First-principles data

At the r²SCAN+rVV10 level, a rhombohedral AlF₃(10-14)/trigonal GeO₂(10-11) stack, coincidence cell 3 shows a shortest distance across of 1.73 Å.
According to HSE06, CaO₃Pd (Pnma, orthorhombic) has a calculated band gap of 1.56 eV.
At the r²SCAN+rVV10 with HSE06 band edges level, the cubic CaO(100)/monoclinic MgWO₄(010) interface shows a valence offset (film less substrate) of 1.63 eV and a conduction offset (film less substrate) of 2.12 eV.
At the r²SCAN+rVV10 with HSE06 band edges level, the 2D heterostructure WTeSe/ZrSe₂ (remark: this method failed a lab check: barrier for holes) shows a hole barrier from the lower sheet into the upper of -0.528 eV.
At the r²SCAN level, PtW on amorphous SiO2 (remark: a learned potential made the glass) shows an effective work function of 4.70 eV, a work function of the parted electrode of 4.85 eV and a unrelaxed work of separation of 0.647 J/m².
According to r²SCAN, Mg₄NaRe₂Rh₁₈Y₁₃Zr₂ (P4/mmm, tetragonal) has a density of 8.19 g/cm³, an energy above competing phases of 163 meV/atom, a cohesive energy of 5.26 eV/atom and a states at Fermi level of 0.41 per eV per atom.
Experimentally, O2Si (P42/mnm) has an optical gap of 8.75 eV (single crystal, 290 K, optical absorption threshold). At the r²SCAN level, O₂Si (P6₁, hexagonal) shows a calculated least direct gap of 6.66 eV.
At the r²SCAN+rVV10 with HSE06 band edges level, the cubic RbI(110)/hexagonal K₃As(0001) interface shows a valence offset (film less substrate) of -3.32 eV and a conduction offset (film less substrate) of 0.558 eV.
According to r²SCAN+rVV10 with HSE06 band edges, hexagonal GaN(10-10) contacted by monoclinic NbAs₂(001) (remark: this method failed a lab check: a barrier's change between two metals on one substrate) has an electron barrier of 1.15 eV and a hole barrier of 2.05 eV.
According to r²SCAN+rVV10 with HSE06 band edges, monolayer InSe on Ti(10-11) (remark: the sheet didn't stay whole; this method failed a lab check: a barrier's change between two contacts, against spectra) has an electron barrier of 0.905 eV and a hole barrier of 1.51 eV.
At the r²SCAN level, the (11-21) facet of BaNb₄O₁₁ (P6₃22, hexagonal) shows a surface energy of 0.85 J/m2.
According to r²SCAN+rVV10 with HSE06 band edges, P63/mmc BN(0001) on I-42d AgAlS2(101) has a valence offset (film less substrate) of -0.546 eV and a conduction offset (film less substrate) of 1.78 eV.
According to r²SCAN+rVV10, a rock-salt MgO(100)/orthorhombic LaOS(201) stack has a work of separation of 0.640 J/m², a shortest distance across of 2.09 Å and an interface dipole of -0.0352 eV.
According to r²SCAN+rVV10 with HSE06 band edges, the rhombohedral Al₂O₃(01-12)/orthorhombic ScAlN₂(010) [wurtzite (10-10)] interface has a valence offset (film less substrate) of -2.07 eV and a conduction offset (film less substrate) of 1.92 eV.
According to r²SCAN with HSE06 band edges, a film of Sb₃Ba on SiO₂ (remark: a learned potential made the glass; doubtful) has a hole barrier of 6.03 eV.
At the r²SCAN+rVV10 with HSE06 band edges level, orthorhombic CaZrO₃(100) contacted by hexagonal Zr₅Ge₃(10-10) (remark: this method failed a lab check: a barrier's change between two metals on one substrate) shows an electron barrier of 1.06 eV and a hole barrier of 4.58 eV.
At the r²SCAN+rVV10 level, a β-K₂SO₄(010)/rhombohedral GeTe(11-20) stack shows a work of separation of 0.367 J/m², a shortest distance across of 2.22 Å and an interface dipole of -1.24 eV.
When VCr2C2 (Cmcm) is measured, the volume is 9.27 Å³/atom (diffraction). At the PBEsol level, VCr2C2 (Cmcm) shows a volume of 8.9 Å³/atom.
According to r²SCAN+rVV10 with HSE06 band edges, P63mc CdBr2(0001) [4H polytype] on R-3m SmSI(0001) (remark: 4f levels left out) has a valence offset (film less substrate) of -1.23 eV and a conduction offset (film less substrate) of -0.522 eV.
According to r²SCAN+rVV10, a fcc Al(100)/cubic BaS(100) stack (remark: this method failed a lab check: work of separation) has a work of separation of 0.564 J/m².
At the r²SCAN+rVV10 level, P63/mcm Y5Si3(10-10) on Fm-3m MgO(100) (remark: this method failed a lab check: work of separation) shows a work of separation of 0.764 J/m².
At the r²SCAN level, Ti5Si3 on ZnS(001) shows an interface energy of 0.275 J/m².
According to r²SCAN+rVV10, a cubic ZrN(100)/cubic NaF(100) stack (remark: this method failed a lab check: work of separation) has a work of separation of 1.37 J/m².
At the r²SCAN+rVV10 level, a cubic KCl(110)/hexagonal InN(11-20) stack shows a work of separation of 0.591 J/m², a shortest distance across of 2.69 Å and an interface dipole of -1.43 eV.